Compound & Symmetry & System & Method & Remark & Result & lab value \\
\hline
BiScSe₂Te & #160 & - & r2SCAN+rVV10 & - & lowest optical phonon frequency at Γ (imaginary shown as negative) 43.20 cm-1 & - \\
AuITe₂ & #51 & - & PBE+D3 & - & atomic volume 31 A^3/atom & volume 30.24 Å³/atom (diffraction) \\
ordered In₀.₅Ga₀.₅N & #26 & -1.5% strain applied along the [010] axis & GFN1-xTB (tight binding) & - & atomic volume 15 A^3/atom & - \\
WN & P63/mmc & - & DFT-r2SCAN & - & bulk modulus K 420 GPa & WN (P-6m2): bulk modulus 342 GPa (powder, hydrostatic volume compression) \\
CuMgO₃ & #148 & - & DFT-HSE06 & - & highest spin moment of any atom 0.743 μ_B & - \\
CaHfLa₂O₆ & #14 & - & DFT-PBEsol & - & mass per unit volume 6.938 g/cc; average nearest-neighbor distance 2.152 Å; unit-cell parameter a 5.742 Å; b 5.963 Å; c-axis lattice parameter 10.06 Å; interaxial angle β in the conventional cell 124.6 ° & - \\
rutile TiO2 & P42/mnm & - & WC & - & lowest optical phonon frequency at Γ (imaginary shown as negative) 86.10 cm-1 & - \\
CNTiV & #156 & - & DFT-PBEsol & - & DOS within ~0.2 eV of EF 0.812 states/eV per atom; average band velocity magnitude at EF 2.147 10⁵ m/s; spin polarization near the Fermi level 14.55 %; highest spin moment of any atom 0.220 μ_B & - \\
LaO₆RuSr₂ & #148 & - & LAK & - & computed band gap 1.4 eV & - \\
GeSi₁₃ & #146 & - & DFT-PBEsol & - & atomic volume 20 A^3/atom & - \\
Rb3Lu2P3 & R-3m & - & PET-OMAD-S (machine-learned potential) & - & atomic volume 39 A^3/atom & - \\
Bi₂CdTi & #166 & - & PET-OMat-S (machine-learned potential) & - & formation energy from the elements 0.1 eV atom⁻¹ & - \\
ordered Ga₀.₅Al₀.₅N & #156 & P3m1 ordering, 25% unlike pairs & PET-OMAD-S (machine-learned potential) & - & atomic volume 11 A^3/atom & - \\
SnSTe & P3m1 & at 6 GPa & r2SCAN+rVV10 & - & DOS within ~0.4 eV of EF 0.326 states/eV per atom & - \\
O₈Si₃Ti & #115 & - & DFT-r2SCAN & - & atomic volume 19 A^3/atom & - \\
Al₂Ga₂N₃Sb & #6 & - & DFT-PBEsol & - & lowest optical phonon frequency at Γ (imaginary shown as negative) 74.89 cm-1 & - \\
AuAg2Cu3 & Fmm2 & - & LAK & doubtful: it includes the strain energy of another functional's geometry & formation energy from the elements 0.3 eV atom⁻¹ & - \\
Y6ScAlN8 & C2/m & - & DFT-PBEsol & - & Voigt–Reuss–Hill shear modulus 115.1 GPa; E_VRH 284.2 GPa & - \\
ordered Sc₀.₅Al₀.₅YN₂ & #111 & - & DFT (LDA) & - & formation energy from the elements -1.6 eV atom⁻¹ & - \\
NiAs-type MnSe & - & (0001) plane strained biaxially by +2% & DFT-PBE & - & strain along the (0001) plane normal -1.433 % & - \\
cubic BaO₃Sn & #221 & (111) plane strained biaxially by +3% & DFT-r2SCAN & - & computed band gap 0.9 eV & unstrained BaO3Sn (cubic perovskite, Pm-3m): band gap 3.17 eV (single crystal, 5 K, optical absorption) \\
Mn6TaPtN2 & P4/mmm & - & DFT-PBE & doubtful & atomic volume 11 A^3/atom & - \\
CCr₄N₃ & #65 & - & SevenNet-0 (machine-learned potential) & doubtful: it relaxed to a cell whose proportions differ from the given one's by over 8% & lowest optical phonon frequency at Γ (imaginary shown as negative) -209.7 cm-1 & - \\
Cu3Se2 & Cmm2 & -1.2% biaxial strain in the (001) plane & DFT-r2SCAN & - & longest Cu–neighbour distance in the first coordination sphere 2.617 Å; strain along the (001) plane normal 1.459 % & - \\
Si₆Ta₂Ti & #21 & -1% strain applied along the [010] axis & DFT-PBEsol & - & DOS within ~0.2 eV of EF 0.231 states/eV per atom; E(ε) − E(0) 1.699 meV/atom; σ_uniaxial (tensile > 0) -3.778 GPa & - \\
Br₃CsTi & #194 & (0001) plane strained biaxially by +1% & DFT-PBEsol & - & unit-cell parameter a 7.768 Å; c-axis lattice parameter 5.820 Å; mass per unit volume 4.591 g/cc; average nearest-neighbor distance 2.849 Å; shortest center-to-vertex distance in the Br coordination polyhedron 2.636 Å; longest Br–neighbour distance in the first coordination sphere 2.636 Å & unstrained Br3CsTi (P63/mmc): a = 7.656, c = 6.357 Å (diffraction) \\
K₅NaSe₃ & #189 & - & PBE+D3(BJ) & doubtful: it includes the strain energy of another functional's geometry & formation energy from the elements -1.0 eV atom⁻¹ & - \\
K2ZrWO6 & P4/mmm & at 9 GPa & DFT-PBEsol & - & computed band gap 0.0 eV & - \\
dolomite-type B₂MgO₆Sn & - & - & DFT-r2SCAN & doubtful & directionally averaged hole effective mass (harmonic mean) 2.378 mₑ & - \\
LuInAl2O6 & Cm & - & DFT-PBEsol & - & formation energy from the elements -2.9 eV atom⁻¹ & - \\
GeHfSi & #22 & - & MS2 & doubtful: it includes the strain energy of another functional's geometry & formation energy from the elements -0.5 eV atom⁻¹ & - \\
FeLiO₄Pd₂ & #12 & +3% biaxial (010) strain at constant perpendicular cell length & DFT-PBEsol & - & DOS within ~0.2 eV of EF 0.434 states/eV per atom; spin polarization near the Fermi level -17.34 %; highest spin moment of any atom 1.955 μ_B; E(ε) − E(0) 23.70 meV/atom; mean in-plane stress σ∥ (positive = tensile) 11.44 GPa & - \\